Compound, Space group, Case, Method, Remark, Computed energy gap [eV], measured
MgLa2P2, -, "(100)-cut slab, around 12 Å in thickness, indices relative to the ordered structure's axes, outermost La exchanged for Sc", DFT (PBEsol), -, 0.00, -
trigonal Nb4W2Mo3(11-20) slab, P-3m1, 9.0 Å thick layer, r2SCAN meta-GGA, -, 0.00, -
Cu4SnSiSe2Te4, Cm, -, DFT (PBEsol), -, 0.00, -
orthorhombic Co4PtNi(110) slab, Pmm2, 6.2 Å thick layer, DFT (PBEsol), -, 0.00, -
MoIr8, I4/mmm, "(100) surface, 4.1 Å film", HSE06 hybrid DFT, -, 0.00, -
trigonal Nb5Mo4(10-10) slab, P-3m1, 7.8 Å thick layer, HSE06 hybrid DFT, -, 0.00, -
orthorhombic ScVO3(001) slab, Pnma, 7.5 Å thick layer, HSE06 hybrid DFT, -, 2.38, -
hexagonal Ca2Mg3Ir(10-10) slab, P63/mmc, 15.3 Å thick layer, HSE06 hybrid DFT, -, 0.00, -
MnFeNi2, R3m, "(11-20) surface, 6.1 Å film", DFT (PBEsol), doubtful, 0.00, -
LaYInGa, -, "(110) film, about 8 Å thick, with Tl for the outermost In", rev-vdW-DF2, -, 0.00, -
Ti5O2, C2/c, "(001) surface, 8.0 Å film", HSE06 hybrid DFT, -, 0.00, -
LiNbIrAl, F-43m, "(110) surface, 8.6 Å film", vdW-DF3-opt2, -, 0.00, -
hexagonal BaPd2Ga(10-10) slab, P63/mmc, 3.8 Å thick layer, r²SCAN+SOC, -, 0.00, -
Sc2Ru3In, Cmmm, -, MS-B86bl, -, 0.00, -
Mg4CuGa, C2/c, "(001) surface, 7.2 Å film", HSE06 hybrid DFT, -, 0.00, -
monoclinic AgAl6, C2/m, -, r2SCAN meta-GGA, -, 0.00, -
CsClF2, Pnnm, "(001) surface, 9.7 Å film", DFT (PBEsol), -, 3.60, -
monoclinic SnGe5(010) slab, P21/m, H-terminated 8.2 Å slab, HSE06 hybrid DFT, -, 1.46, -
orthorhombic TiNb2Si6(001) slab, C222, 6.6 Å thick layer, HSE06 hybrid DFT, -, 0.00, -
HgZn2Cd2STe4, C2, -, r²SCANh, -, 1.51, -
hexagonal Zr4AlC2Sb(11-20) slab, P-6m2, 6.7 Å thick layer, r2SCAN meta-GGA, -, 0.00, -
TaNbC2, P4/nmm, -, HSE06 hybrid DFT, -, 0.00, -
rhombohedral V2AlN(11-20) slab, R-3m, 7.1 Å thick layer, DFT (PBEsol), -, 0.00, -
VSn3SSe7, Pm, "sheet, 1 layer", HSE06+D3(BJ), -, 0.50, -
orthorhombic Sr5CaZn6, Cmmm, -, OFR2, -, 0.00, -
trigonal SnBr2, P-3m1, -, HSEsol, -, 2.49, "SnBr2 (Pnma): band gap = 3.4 eV (powder, 300 K, diffuse reflectance)"
NiAuAgIn2, P3m1, "(11-20) surface, 8.8 Å film", HISS, -, 0.00, -
Ba2TiSe4, -, "(100)-cut slab, around 7 Å in thickness, indices relative to the ordered structure's axes, outermost Se exchanged for S", HSE06 hybrid DFT, -, 0.50, -
rhombohedral V3Mo3Si2(10-10) slab, R32, 9.7 Å thick layer, HSE12s, -, 0.00, -
monoclinic V2MoTe6, C2/m, "two-dimensional crystal, thickness of 2 layers", rVV10, -, 0.00, -
VFeSb, P63/mmc, -, HSE12s, -, 0.00, -
CaInBr3, -, "(010)-cut slab, thickness: approx. 14 Å", TASK, -, 4.06, -